DFT results

According to the study of a defect (r²SCAN+rVV10, against HSE06's band edges, with one trapped carrier's self-interaction removed), sulfur replacing chlorine in MgZnGeSeBrCl3 (space group #156) has a defect's formation energy in mid-gap, under the growth that favours it of 0.03 eV. At the the study of doping limits (r²SCAN+rVV10, against HSE06's band edges) level, Nd3AsTe3 (space group #161) shows a p-type doping limit above the valence-band top of 0.72 eV and a n-type doping limit below the conduction-band bottom of -0.12 eV. According to DFT (r2SCAN), the (010) surface of Mo2P (space group P21/m) has a work function of 4.06 eV. At the DFT (r2SCAN) level, B2 HfCo shows a volume of 15.9 Å³ per atom. When it is measured, the volume is 15.84 Å³/atom (diffraction). According to an optimally tuned hybrid (PBE-based, with a spin-orbit correction), marcasite-type OsAs2 has a computed excess of the least direct gap over the band gap, by the optimally tuned hybrid of 0.24 eV. At the hybrid DFT (HSE06) level, Ag3SiTe3 (space group #147) shows a computed band gap of 1.14 eV. According to r²SCAN+U, Cr8PaTiSn7As7O48 (space group #5) has a volume of 10.5 Å³ per atom. At the DFT (r2SCAN) level, GaAlSe3 (space group #8) shows a net moment of 0.00 μB per atom. According to r²SCAN+U+rVV10, the (010) surface of Cu3Ta2O8 (space group P-1) (remark: may be polar) has a surface energy of 1.38 J/m². According to a learned potential (on structures that it relaxed and DFT didn't), indium orthoarsenate (space group #63) (ion: H, by: interstitial, directions: 1) has a migration barrier for interstitial H along the easiest path, by a learned potential of 0.26 eV. According to DFT (r2SCAN), MgNiIr5CdB2 (space group P42/mnm) has a computed band gap of 0.00 eV. According to DFT (r2SCAN), CoCu7Al6 (space group #166) has a net moment of 0.00 μB per atom. According to DFT (PBEsol), RbNbO3 (space group Pm-3m) has a density of 5.76 g/cm³ and an energy above competing phases of 37 meV/atom. According to DFT (r2SCAN), Mn2Fe7Si3 (space group #11) has a largest atomic moment of 2.93 μB, a magnetisation of 1.88 T, a size of the spin polarisation at Fermi level of 19 % and a lead of parallel spins over the best other order of 24 meV per magnetic atom. According to DFT (r2SCAN), ordered Ba0.5Ca0.5S (space group #166) has a net moment of 0.00 μB per atom. At the RPBE level, the (110) surface of half-Heusler MgPtSb (space group F-43m) shows an adsorption energy of C by RPBE of 3.64 eV, an adsorption energy of CH3 by RPBE of 0.98 eV and an adsorption energy of C less that of CH3 by RPBE of 2.66 eV. At the RPBE level, the (100) surface plane of CsHg (space group #2) (remark: relaxed again to an a axis 12% longer than its try's) shows an adsorption energy of H by RPBE of 0.41 eV, an adsorption energy of OH by RPBE of -0.78 eV and an adsorption energy of H less that of OH by RPBE of 1.19 eV. According to DFT (r2SCAN), the (331) surface plane of Lu2NiAl (space group #225) has a work function of 3.44 eV. According to DFT (r2SCAN), Hf3AuGa (space group #31) has a bulk modulus of 139 GPa. At the rev-vdW-DF2 level, Hg3Zr2Ti3Br10 (space group #8) shows a density of 5.53 g/cm³ and an energy above competing phases of 62 meV/atom. At the r²SCAN+rVV10 level, the (010) surface plane of FrRaSiPN4 (space group #36) shows a semilocal electron affinity of -1.15 eV and a semilocal ionisation energy of 1.53 eV. At the r²SCAN+U level, Ca2FeAlO5 (space group Pmc21) shows a bulk modulus of 142 GPa. At the r²SCAN+U level, MnFe2Sb2(PO4)6 (space group R-3) shows a volume of 12.6 Å³ per atom. According to hybrid DFT (HSE06), La2InAsN2 (space group #186) has a computed band gap of 1.79 eV.